{"compound": "InBr", "space_group": "Pm-3m", "experiment": "InBr (Cmcm): smallest direct gap = 2.33 eV (2 K, polarised reflection)", "method": "HSE", "computed lowest direct band-gap energy E_dir [eV]": 1.671}
{"compound": "cubic cadmium difluoride", "experiment": "melting point = 1345 K (cubic)", "method": "r²SCAN", "directionally averaged hole effective mass (harmonic mean) [m_0]": 2.726, "temperature of fusion (T_fus) [K]": 1154}
{"compound": "Ta4WN5", "space_group": "#187", "system": "ε_[0001] = +2%, uniaxial", "method": "GGA-PBEsol", "density of states within about 0.2 eV of the Fermi energy [states/eV per atom]": 0.246, "ΔE vs. the undeformed cell [meV per atom]": 8.608, "uniaxial tensile stress (negative in compression) [GPa]": 12.98}
{"compound": "Bi2ZrWO8", "space_group": "#5", "system": "biaxially strained by +2.4% in the (010) plane, cell otherwise fixed", "method": "GGA-PBEsol", "remark": "doubtful", "m_e* [m_0]": 0.83}
{"compound": "B4N3P", "space_group": "#187", "method": "LDA", "remark": "doubtful: it includes the strain energy of another functional's geometry", "formation energy per atom [eV atom⁻¹]": -0.4}
{"compound": "Ba2Ru2N3F3", "space_group": "#42", "method": "LDA", "density of states within about 0.2 eV of the Fermi energy [states/eV per atom]": 0.188}
{"compound": "Ag3Cu3N2", "space_group": "P-4m2", "system": "-1.5% uniaxial strain along [110]", "method": "PET-OMat-S (machine-learned potential)", "ΔE vs. the undeformed cell [meV per atom]": 0.486, "uniaxial tensile stress (negative in compression) [GPa]": -0.620}
{"compound": "MgZnO2", "space_group": "Pm", "system": "-0.5% biaxial strain in the (001) plane", "method": "GGA-PBE", "ΔE vs. the undeformed cell [meV per atom]": 0.596, "direction-averaged in-plane stress σ_ip (positive for tension) [GPa]": -1.714}